First-principles data

Task: estimate the PBEsol result for BaSr3Si4N8 [Cm].
Answer: unit-cell parameter a 11.10 angstrom, cell length b 5.528 angstrom, c 7.318 angstrom, mass density 4.621 g/cm3, mean nearest-neighbour distance 1.953 angstrom and ∠(a, c) of the conventional cell 90.48 deg

Task: estimate the PBE result for a sheet of SnO.
Answer: calculated lowest direct bandgap 2.840 eV

Task: estimate the PBE+D3(BJ) result for W₂SSe₃ [P3m1, #156] (-1.5% uniaxial strain along [1-100], other dimensions held).
Answer: directional harmonic mean hole mass ⟨1/mh*⟩⁻¹ 0.815 m0, E_strain 3.088 meV atom⁻¹ and uniaxial stress σ (positive in tension) -3.381 GPa

Task: estimate the PBEsol result for Li3PS2Se2 [Fmm2] (-1.5% uniaxial strain along [001]).
Answer: electron band mass 0.64 m0

Q: What does PBEsol give for MgZn4O5 [I-4m2] (at 2.5 GPa)?
A: The atomic volume is 11.6 Å^3/atom.

Q: What does MACE-MPA-0+D3(BJ) (machine-learned potential) give for Mg₄ZrSnO₈ [P2/m, #10]?
A: The formation energy per atom is -2.79 eV/atom.

Q: What does revTPSS give for CP₂ [Pa-3, #205]?
A: The atomic volume is 11.7 Å^3/atom.

Task: estimate the PET-OMat-S (machine-learned potential) result for rutile VO2 [P42/mnm] (remark: doubtful: it relaxed to a cell whose proportions differ from the given one's by over 8%).
Answer: lowest Γ-point phonon frequency excluding acoustic modes (imaginary reported as negative) 171.2 cm⁻¹

Q: What does PBE give for HfPdNi₂Ge₂ [P4mm, #99] (+2.4% shear strain between [100] and [001])?
A: The DOS within ~0.2 eV of EF is 0.988 states/eV per atom.

Q: What does HSE06@PBE give for HfZrO₄ (hafnium zirconate) [P-4m2, #115] (+1.6% uniaxial strain along [110])?
A: The calculated energy gap is 6.16 eV.

Task: estimate the PBE result for SnTi₂O₆ [C222, #21].
Answer: atomic volume 21.4 Å^3/atom

Q: What does PBEsol give for h-MgO [P63/mmc] (at 4 GPa)?
A: The atomic volume is 10.8 Å^3/atom.
In experiments on MgO (Fm-3m) at ambient pressure, the volume is 9.35 Å³/atom (300 K, diffraction).

Task: estimate the r2SCAN result for CdMgC₂S₆ [R-3, #148] (+1% biaxial strain in the (0001) plane, other dimensions held).
Answer: directional harmonic mean hole mass ⟨1/mh*⟩⁻¹ 1.143 m0, E_strain 1.716 meV atom⁻¹ and mean in-plane normal stress in the tension-positive convention 1.494 GPa

Task: estimate the r2SCAN result for SiGe [Pmna, #53] (remark: without LO-TO splitting).
Answer: ω_max(Γ) 497 cm⁻¹
Experiment gives Si0.5Ge0.5 (diamond-type random alloy, Fd-3m) a highest zone-centre phonon of 490 cm⁻¹ (film, 300 K, Raman scattering).

Task: estimate the PBE result for rocksalt potassium fluoride.
Answer: atomic volume 19.9 Å^3/atom
Measurements on it find a volume of 19.11 Å³/atom (diffraction).

Q: What does rev-vdW-DF2 give for SnPd₄Te₅Se₅ [P3m1, #156]?
A: The DOS within ~0.4 eV of EF is 0.495 states/eV per atom.

Q: What does r2SCAN give for MgZn₂O₃ [P6₃mc, #186] (at 6 GPa)?
A: The electron band mass is 0.27 m0.

Q: What does optB88-vdW give for BiSb₃Se₃Te₃ [Cm, #8]?
A: The formation energy per atom is -0.20 eV/atom.

Q: What does HSE06 give for Mg3SiSe [P3m1]?
A: The calculated lowest direct bandgap is 0.748 eV.

Q: What does r2SCAN give for NiMo [Pm-3m, #221] (on the lattice of NiFe)?
A: The calculated energy gap is 0.00 eV.

Q: What does r2SCAN give for TiAs (titanium monoarsenide) [P6₃/mmc, #194] (+2% biaxial strain in the (0001) plane)?
A: The DOS within ~0.2 eV of EF is 0.504 states/eV per atom, the E_strain is 8.132 meV atom⁻¹ and the mean in-plane normal stress in the tension-positive convention is 3.777 GPa.

Q: What does PBE give for w-BN [P63mc] (+2.4% uniaxial strain along [1-100])?
A: The calculated lowest direct bandgap is 7.675 eV.
In experiments on BN (hexagonal (h-BN), P63/mmc), the smallest direct gap is 6.45 eV (film, doped, 300 K, photocurrent excitation spectroscopy).

Task: estimate the PBE+U result for Ba2Eu2As2O [Cmce].
Answer: formation energy per atom -1.59 eV/atom

Q: What does PW91 give for HgIn₂As₂Br₂ [C2, #5]?
A: The directional harmonic mean hole mass ⟨1/mh*⟩⁻¹ is 0.636 m0.

Q: What does LDA give for LaPrCl₆ [P-6, #174] (+2.4% biaxial strain in the (0001) plane)?
A: The magnetic moment per atom is 0.25 Bohr magnetons per atom.

Q: What does PBE+D3(BJ) give for NaCl-type sodium bromide?
A: The atomic volume is 25.7 Å^3/atom.
Experimentally, it has a volume of 26.65 Å³/atom (305 K, diffraction).

Task: estimate the r2SCAN result for InAlO₃ [R32, #155].
Answer: polycrystalline shear modulus in the Voigt-Reuss-Hill approximation 96.54 GPa, modulus of elasticity (Hill average) 251.6 GPa, single-crystal elastic constant C11 376.1 GPa, single-crystal elastic constant C12 178.7 GPa and single-crystal elastic constant C13 125.9 GPa

Task: estimate the PBEsol result for Al₂PBi [R-3m, #166] (+2.4% biaxial strain in the (0001) plane).
Answer: atomic volume 20.9 Å^3/atom

Q: What does vdW-DF2 give for SnO₂ (stannic oxide) [P6₂22, #180]?
A: The calculated energy gap is 1.76 eV.
Experimentally, SnO2 (phase not stated) has a band gap of 3.5 eV (before swift heavy ion irradiation).

Task: estimate the PBE result for a nanosheet of SnZrS₂Te₂ (-0.75% biaxial strain in its plane) (remark: doubtful).
Answer: electron work function 4.98 eV

Q: What does PBEsol give for Ta₂Nb₂CN₃ [I4/mmm, #139] (at 5 GPa)?
A: The DOS within ~0.2 eV of EF is 0.438 states/eV per atom.

Q: What does PBEsol give for Cr₆FeNi [Pm-3, #200]?
A: The magnetic moment per atom is 0.25 Bohr magnetons per atom.